First-principles data

[r2SCAN] theta-Al2Cu [I4/mcm, no. 140]: atomic volume = 14.4 Å3/atom; vs experiment: volume 14.96 Å³/atom (diffraction)
[r2SCAN] Co3Ni5 [P2/m]: atomic volume = 10.6 Å3/atom
[r2SCAN+rVV10] Cd2Sr2SbAsF2 [R3m, no. 160]: atomic volume = 23.6 Å3/atom
[r2SCAN] Re2Hf3Li [Fd-3m, no. 227]: atomic volume = 17.6 Å3/atom